Zn4HfSnO8 [P2/m]; GGA-PBEsol; mean atomic volume 12 A^3/atom
ZrNbCN [R3m]; PET-MAD-S 1.6 (machine-learned potential); mean atomic volume 12 A^3/atom
La2AgCuAs4 [P-4m2]; GGA-PBE; mean atomic volume 22 A^3/atom
HfSn2SiO8 [C2/m]; MACE-MPA-0 (machine-learned potential); mean atomic volume 11 A^3/atom
zinc-blende ZnS, -1.5% biaxial strain in the (001) plane; PBE+D3; mean atomic volume 19 A^3/atom [observed: unstrained ZnS (F-43m): volume = 19.78 Å³/atom (diffraction)]
ordered Hf0.75Zr0.25 [Pmm2], at 2 GPa; DFT-LDA; mean atomic volume 21 A^3/atom
Cd3Hg2S5 [I-4m2]; MS2; mean atomic volume 26 A^3/atom
HfSiO4 [Cmmm], -1.2% biaxial strain in the (100) plane; GGA-PBE; mean atomic volume 10 A^3/atom [observed: unstrained HfSiO4 (I41/amd): volume = 10.73 Å³/atom (diffraction)]